- Hf3N4 [I41/amd], Al substituting for Hf (4-fold site), 1 in 12: LAK total spin moment m$_s$ of the cell 0.983 μ_B, largest local magnetic moment (spin contribution) 0.080 μ_B
- Al$_6$As (aluminum arsenide) [R-3m], Ge dopant on an Al site (Ge$_\text{Al}$) (next to 5 Al and 1 As), with 8.33% germanium: PBE+D3(BJ)+SOC (remark: doubtful: the average over energy may be far from the value at the Fermi level itself, and can even change the other way) density of states within about 0.4 eV of the Fermi energy 0.253 states/eV per atom
- K$_2$AlInTe$_4$ (potassium aluminum indium telluride) [I-42m]: GGA-PBEsol longitudinal acoustic velocity (polycrystalline average) 2.784 km s⁻¹, speed of sound (shear waves, polycrystal) 1.618 km s⁻¹, Debye temperature Θ$_D$ from the average sound velocity 167.8 K
- VInLiNa$_3$O$_6$ [P1]: GGA-PBEsol average distance d$_{avg}$ from Na to the 4 nearest atoms 2.344 Å
- R8 Si [R-3], (10-10) surface, 8.9 Å thick hydrogen-passivated film: HSE06 hybrid DFT calculated band gap E$_g$ 1.40 eV; vs observed: bulk Si (diamond cubic, Fd-3m): band gap 1.1 eV
- cubic AlAs, neutral As vacancy (V$_\text{As}$), supercell size: 32 atoms, chemical potential limit: As-rich: DFT-LDA (remark: doubtful: it includes the strain energy of another functional's geometry) formation enthalpy 4.51 eV
- Mo$_2$WTaGe$_4$Si$_4$ [Imm2]: GGA-PBE crystal density 8.982 g cm⁻³, mean nearest-neighbor separation 2.667 Å, lattice parameter a 4.666 Å, lattice parameter b 9.330 Å, lattice parameter c 8.151 Å, average distance d$_{avg}$ from W to the 10 nearest atoms 2.692 Å
- ThCr2Si2-type BaRu2As2 [I4/mmm]: r2SCAN meta-GGA (remark: doubtful: it includes the strain energy of another functional's geometry) formation energy from the elements -0.81 eV/atom
- BiTeI [P3m1], free-standing 2D crystal, 2 ML: HSE06@PBE calculated lowest direct bandgap 1.898 eV; vs observed: bulk BiTeI (P-3m1): band gap 0.38 eV
- Cd$_4$S$_3$Se [Pmm2], Al dopant on a Cd site (Al$_\text{Cd}$) (next to 4 S), substituted fraction x = 1/16: r2SCAN meta-GGA calculated max. energy gap near E$_F$ 1.302 eV, calculated E$_{LUMO}$ − E$_{HOMO}$ 0.000 eV
- L10 CuNi, (1 1 0) surface, t$_{film}$ = 3.5 Å: MEAM (force field) surface energy γ 1.57 J m-2
- CoNiSi$_4$ (cobalt nickel silicide) [P4/mmm]: GGA-PBE density of states within about 0.2 eV of the Fermi energy 0.189 states/eV per atom
- Ga2AlBN4 [Pm], neutral Al-on-Ga antisite (site 2 of 2), 32-atom cell: LAK calculated max. energy gap near E$_F$ 3.521 eV, calculated E$_{LUMO}$ − E$_{HOMO}$ 3.521 eV
- Nb$_4$CN$_2$ [I4/mmm]: PET-OMAD-S (machine-learned potential) average volume per atom 11.9 Å³ per atom
- W2Mo2SeS3Te4, sheet: GGA-PBEsol (remark: doubtful: it includes the strain energy of another functional's geometry) formation energy from the elements -0.47 eV/atom
- sinoite (Si$_2$N$_2$O), (0 1 0) surface, t$_{film}$ = 5.5 Å: GGA-PBEsol VBM depth below vacuum 6.42 eV
- Cu$_3$Mg$_2$CdP$_4$ (copper magnesium cadmium phosphide) [P-42m]: DFT-LDA (remark: doubtful: it includes the strain energy of another functional's geometry) mixing energy relative to Cu$_3$Cd$_3$P$_4$ and Cu$_3$Mg$_3$P$_4$ in the P-43m structure 1.819 meV/atom
- ZnSiO$_3$ [Ibam]: SevenNet-0 (machine-learned potential) average volume per atom 14.4 Å³ per atom; vs observed: ZnSiO3 (C2/c): volume 11.05 Å³/atom (diffraction)
- D022 Al$_3$Ti: GGA-PBE density of states within about 0.2 eV of the Fermi energy 0.436 states/eV per atom, Fermi velocity averaged over the Fermi surface 4.610 10⁵ m/s
- RbO (rubidium oxide) [Immm], (1 0 0) surface, t$_{film}$ = 12.5 Å: GGA-PBE VBM depth below vacuum 1.94 eV
- CdNiSb₄ [P2₁/c, monoclinic]: TPSS density of states within about 0.4 eV of the Fermi energy 0.550 states/eV per atom
- MgO (magnesium oxide) [Fm-3m]: DFT-LDA lattice parameter a 4.162 Å; vs observed: a = 4.213 Å (bulk)
- AlPO$_4$ [P2$_1$], (0 0 1) surface, t$_{film}$ = 9.0 Å: GGA-PBE mean nearest-neighbor separation 1.578 Å, shortest interatomic distance 1.481 Å
- Cd$_3$MgS$_2$Se$_2$ [P3m1], Cu dopant on a Mg site (Cu$_\text{Mg}$), substituted fraction x = 1/4: GGA-PBEsol lattice parameter a 4.160 Å, lattice parameter c 13.65 Å, mean dopant-site bond length (CN = 4) 2.388 Å, volume change per atom -1.555 %
- TeMoO$_6$ [P4mm]: PET-OMAD-S (machine-learned potential) average volume per atom 14.3 Å³ per atom
- Ta$_2$O$_5$ (tantalum oxide) [P2/m], F dopant on an O site (F$_\text{O}$) (site 1 of 3), substituted fraction x = 1/20: r2SCAN meta-GGA calculated max. energy gap near E$_F$ 2.643 eV, calculated E$_{LUMO}$ − E$_{HOMO}$ 0.000 eV; vs observed: undoped Ta2O5 (phase not stated): band gap 3.9 eV
- ZrSnS2Se2 [P2/m], Bi substituting for Se, 1 in 8: r2SCAN+D3(BJ) lattice parameter a 5.954 Å, lattice parameter b 3.717 Å, lattice parameter c 6.776 Å, mean dopant-site bond length (CN = 3) 3.066 Å, volume change per atom 0.803 %
- HfTiS$_4$ (hafnium titanium sulfide) [P-3m1]: HSE06 hybrid DFT calculated max. energy gap near E$_F$ 1.081 eV, calculated E$_{LUMO}$ − E$_{HOMO}$ 1.081 eV
- CaHF [F-43m], (1 1 0) surface, t$_{film}$ = 11.6 Å: GGA-PBEsol E$_{vac}$ − E$_{CBM}$ 0.89 eV
- Pt-Ni-Al compound Pt$_3$NiAl$_4$ [R3], neutral Al vacancy (V$_\text{Al}$) (next to 6 Al, 2 Ni and 5 Pt), biaxial ε$_∥$ = -0.5% in (0001) ({111} in cubic indices), 32 atoms/cell: GGA-PBEsol (remark: doubtful) density of states within about 0.4 eV of the Fermi energy 0.371 states/eV per atom
- antifluorite Mg$_2$Si: WC longitudinal acoustic velocity (polycrystalline average) 7.894 km s⁻¹, speed of sound (shear waves, polycrystal) 4.946 km s⁻¹, Debye temperature Θ$_D$ from the average sound velocity 584.0 K; vs observed: Debye temperature 450 K (300 K)
- β-Si3N4 [P63/m], neutral N vacancy (site 1 of 2), 42-atom cell, Si-rich: r2SCAN meta-GGA formation enthalpy 4.03 eV